Calculated properties

In the lab, LaGa2 (P6/mmm) shows a formation enthalpy of -208 kJ/mol, or -0.717 eV per atom (give or take 0.025, by direct synthesis calorimetry). r2SCAN+D3(BJ) gives intermetallic LaGa₂ in Imma, no. 74 (remark: doubtful: it includes the strain energy of another functional's geometry) a formation energy of -0.73 eV/atom.

PBE gives ordered Ga₀.₈Al₀.₂Sb in R3m, no. 160 (remark: doubtful: it includes the strain energy of another functional's geometry) a formation energy of -0.15 eV/atom.

PBE gives a nanosheet of platinum palladium sulfide (PtPdS₄) in P2/m, no. 10 (layer number N = 1) (remark: doubtful: it includes the strain energy of another functional's geometry) a formation energy of -0.32 eV/atom.

PBE predicts that strontium zirconium niobium oxide (Sr₃ZrNb₂O₉) in P3̄m1, no. 164 has a formation energy of -2.95 eV/atom.